| Crystal | Symmetry | Theory | Calculated band gap [eV] | observed |
|---|---|---|---|---|
| Ag₂MgGeS₄ | P4̄2m, tetragonal | r2SCAN | 0.93 | - |
| Fe5GaGe2 | I4/mmm | r2SCAN | 0.00 | - |
| Mg₄ZnO₅ | C2/m, monoclinic | GW (G0W0 from r2SCAN) | 6.48 | - |
| Ni₄Pd | I4/mmm, tetragonal | r2SCAN | 0.00 | - |
| Bi3InS6 | P21/m | HSE06 | 1.78 | - |
| cryolite-type Na₃InF₆ | - | r2SCAN+rVV10 | 6.23 | - |
| Cs₂Sr₃Br₈ | C2/m, monoclinic | HSE06 | 5.67 | - |
| Sr₂ScF₇ | P2₁/c, monoclinic | r2SCAN+rVV10 | 7.18 | - |
| In₂SbP | I4̄2d, tetragonal | HSE06 | 0.70 | - |
| AgCuZnGeTe₄ | I4̄, tetragonal | r2SCAN | 0.00 | - |
| GdAlO3 perovskite | Pnma | HSE06 | 6.83 | optical gap = 7.08 eV (host exciton energy) |
| Cd4ZnSe5 | Cmc21 | HSE06+D3 | 1.78 | - |
| MgHgO₂ | R3̄m, rhombohedral | HSE06 | 3.21 | - |
| beta-Y₅Mg₂₄ | - | r2SCAN | 0.00 | - |
| Ca₄MgO₅ | C2/m, monoclinic | HSE06 | 5.60 | - |
| LiSr₃RuO₆ | R3̄c, rhombohedral | HSE06 | 2.93 | - |
| K₂GeTe₄ | P2₁/c, monoclinic | HSEsol | 1.79 | - |
| hübnerite (MnWO₄) | - | HSE06 | 3.17 | - |
| CuInSiTe₄ | I4̄, tetragonal | r2SCAN+rVV10 | 1.24 | - |
| K2HgSnSe4 | I-42m | HSE06 | 2.41 | K2HgSnSe4 (tetragonal): band gap = 2.01 eV |
| Pb₃TiO₅ | Pmmn, orthorhombic | HSE06 | 3.38 | - |
| kesterite Ag₂ZnGeS₄ | - | HSE06 | 2.17 | Ag2ZnGeS4 (tetragonal, I-42m): band gap = 2.5 eV |
| Ti8N5 | R-3m | r2SCAN | 0.00 | - |
| Cs₃NaPb₄ | Cmcm, orthorhombic | r2SCAN | 0.78 | - |
| RbTl₂GeS₃ | C2/m, monoclinic | HSE06 | 2.25 | - |
| NaLaMgH₆ | P3, trigonal | HSE06 | 4.12 | - |
| Hf2(CN2)N2 | P-3m1 | HSE06 | 3.56 | - |
| Al₂SeS₂ | I4₁md, tetragonal | HSE06 | 3.81 | - |
| K₄ZnAs₂ | R3̄m, rhombohedral | HSE06 | 1.43 | - |
| Sr₁₀MnRu₄O₂₀ | I4/m, tetragonal | HSE06 | 0.46 | - |
| GaAl₃N₄ | Pm, monoclinic | HSE06 | 4.93 | Al0.75Ga0.25N (alloy, wurtzite, P63mc): band gap = 5.25 eV (film, 300 K, deep-UV photoluminescence) |
| InAl2P3 | Cc | DD-RSH-CAM with spin-orbit coupling | 2.44 | - |